hexagonal AgAl (space group P6$_{3}$/mmc); DFT (PBEsol); lattice constant a: 2.924 Å; lattice constant c: 8.779 Å; density: 6.888 g/cm³; mean distance to the nearest neighbour: 2.769 Å
B32 LiZn; DFT (PBEsol); density of states within about 0.4 eV of the Fermi level: 0.304 states/eV per atom; Drude plasma energy (mean over directions): 7.919 eV; resistivity times mean free path, ρλ (mean over directions): 8.403 10⁻¹⁶ Ω m²
defect chalcopyrite CdGa2Se4 (space group I-4); DFT (PBEsol); volume: 25 Å³ per atom; vs experiment: volume = 25.28 Å³/atom (diffraction)
wurtzite CSi, +0.8% biaxial strain in the (11-20) plane; PBE0; calculated band gap: 3.9 eV; vs experiment: unstrained CSi (2H, P63mc): band gap = 3.2 eV
trigonal MgSe$_{2}$Zn (space group P3m1), +1% biaxial strain in the (0001) plane; DFT (PBEsol); lattice constant a: 4.126 Å; lattice constant c: 6.659 Å; density: 4.187 g/cm³; mean distance to the nearest neighbour: 2.483 Å; shortest distance from Zn to its first shell of neighbours: 2.447 Å; longest distance from Zn to its first shell of neighbours: 2.498 Å
quartz (O$_{2}$Si) (space group P3$_{1}$21), +3.6% uniaxial strain along [0001]; PET-MAD-S 1.6 (machine-learned potential); volume: 13 Å³ per atom; vs experiment: unstrained O2Si (P3221): volume = 12.56 Å³/atom (diffraction)
rock-salt CaTe, at 1 GPa; r2SCAN meta-GGA; hole mass (harmonic mean over directions): 0.347 m_e
cubic Cl$_{6}$Rb$_{2}$W (space group Fm$\bar{3}$m), on the lattice of Cs2WCl6; r2SCAN meta-GGA; calculated band gap: 0.0 eV
ZnGeN2 (space group R-3m), +2.4% biaxial strain in the (0001) plane, other dimensions held; DFT (PBE); electron effective mass: 0.51 electron masses
rock-salt CaSe (space group Fm$\bar{3}$m), at 4 GPa; DFT (PBEsol); lattice constant a: 5.746 Å; density: 4.168 g/cm³; mean distance to the nearest neighbour: 2.873 Å; shortest distance from Ca to its first shell of neighbours: 2.873 Å; longest distance from Ca to its first shell of neighbours: 2.873 Å; change in volume: -6.481 %; vs experiment: CaSe (Fm-3m) at ambient pressure: a = 5.927 Å, density = 3.82 g/cm³
PdSe (space group P42/mmc); DFT (PBEsol); elastic constant C13: 107.3 GPa; elastic constant C33: 184.3 GPa; elastic constant C44: 7.05 GPa; Poisson's ratio (Hill average): 0.438; longitudinal speed of sound in a polycrystal: 3.698 km/s; transverse speed of sound in a polycrystal: 1.231 km/s
zinc-blende CdTe (space group F-43m), +1.5% biaxial strain in the (001) plane; PBEsol on HSE06 bands + spin-orbit coupling; electron mobility at 300 K (mean over directions): 1281 cm²/(V s); electron mobility at 300 K (in the strained plane, on average): 1275 cm²/(V s); electron mobility at 300 K (normal to the strained plane): 1294 cm²/(V s); hole mobility at 300 K (mean over directions): 122.5 cm²/(V s); hole mobility at 300 K (in the strained plane, on average): 105.3 cm²/(V s); hole mobility at 300 K (normal to the strained plane): 156.8 cm²/(V s); vs experiment: unstrained CdTe (F-43m): electron mobility = 1050 cm²/(V s) (295 K), hole mobility = 100 cm²/(V s) (295 K)
rhombohedral C$_{2}$SiTi (space group R3m), +1% uniaxial strain along [1-100]; PET-OMat-S (machine-learned potential); volume: 12 Å³ per atom
cubic K$_{2}$S (space group Fm$\bar{3}$m), at 1.5 GPa; PET-MAD-S 1.6 (machine-learned potential); mean lattice thermal conductivity at 300 K: 6.005 W/(m K); mean lattice thermal conductivity at 300 K with a single isotope of each element: 6.051 W/(m K)
wurtzite ZnS (space group P63mc), +1% uniaxial strain along [0001]; r2SCAN meta-GGA; calculated smallest direct gap: 2.822 eV; vs experiment: unstrained ZnS (2H, P63mc): band gap = 3.91 eV (2 K, gap at Gamma)
tetragonal AlInP$_{2}$ (space group P$\bar{4}$m2), +0.8% uniaxial strain along [110]; DFT (PBEsol); mean transverse strain: -0.280 %
tetragonal GeSi$_{3}$Ta$_{2}$ (space group P4mm); DFT (PBE); density of states within about 0.2 eV of the Fermi level: 0.279 states/eV per atom
zinc-blende AlN; DFT (PBEsol); Poisson's ratio (Hill average): 0.253; longitudinal speed of sound in a polycrystal: 10.54 km/s; transverse speed of sound in a polycrystal: 6.061 km/s; elastic Debye temperature: 915.1 K; vs experiment: AlN (P63mc): transverse speed of sound = 6.27 km/s (ceramic, density 3.23 g/cm3), Debye temperature = 950 K; AlN (hexagonal, P63mc): Poisson's ratio = 0.25 (ceramic); AlN (wurtzite, P63mc): longitudinal speed of sound = 10.127 km/s
trigonal AgPdSn$_{2}$ (space group P$\bar{3}$m1); DFT (PBEsol) (remark: without LO-TO splitting); highest zone-center phonon: 194 cm⁻¹
cubic Ir$_{3}$Ru (space group Pm$\bar{3}$m); PET-OMAD-S (machine-learned potential); transverse speed of sound in a polycrystal: 3.601 km/s; elastic Debye temperature: 493.5 K
cubic CuPt$_{7}$ (space group Fm$\bar{3}$m); PET-OMAD-S (machine-learned potential); formation energy: -0.1 eV per atom
LaPb3 (space group Pm-3m); r2SCAN meta-GGA (remark: doubtful); mean Fermi velocity: 5.407 10⁵ m/s
rhombohedral AsCNaO (space group R3m); r2SCAN meta-GGA; hole mass (harmonic mean over directions): 1.502 m_e
VPd2 (space group Immm); DFT (PBEsol) (remark: without LO-TO splitting); highest zone-center phonon: 231 cm⁻¹
orthorhombic GeSi (space group Imm2); DFT (PBEsol); volume: 22 Å³ per atom
tetragonal PtS (space group P4$_{2}$/mmc), at 16 GPa; DFT (PBEsol); volume: 17 Å³ per atom; vs experiment: PtS (P42/mmc) at ambient pressure: volume = 18.36 Å³/atom (diffraction)
rock-salt ClCs; HSE06@PBE; calculated smallest direct gap: 6.349 eV; vs experiment: ClCs (Pm-3m): band gap = 8.2 eV
tetragonal Ag$_{2}$Si$_{2}$Sr (space group I4/mmm); DFT-LDA; density of states within about 0.2 eV of the Fermi level: 0.287 states/eV per atom
zinc-blende CdS; HSE06@PBE; calculated band gap: 2.0 eV; vs experiment: band gap = 2.42 eV (sphalerite, 298 K)
tetragonal BrClRb$_{2}$ (space group P4/mmm); DFT (PBEsol); density: 3.151 g/cm³; mean distance to the nearest neighbour: 3.354 Å; mean distance from Cl to its 6 nearest neighbours: 3.354 Å; mean distance from Br to its 6 nearest neighbours: 3.354 Å
L12 Al$_{3}$Ti; DFT (PBE); density of states within about 0.4 eV of the Fermi level: 0.545 states/eV per atom
wurtzite GaN (space group P63mc); r2SCAN meta-GGA; calculated band gap: 2.5 eV; vs experiment: band gap = 3.44 eV (wurtzite, 300 K)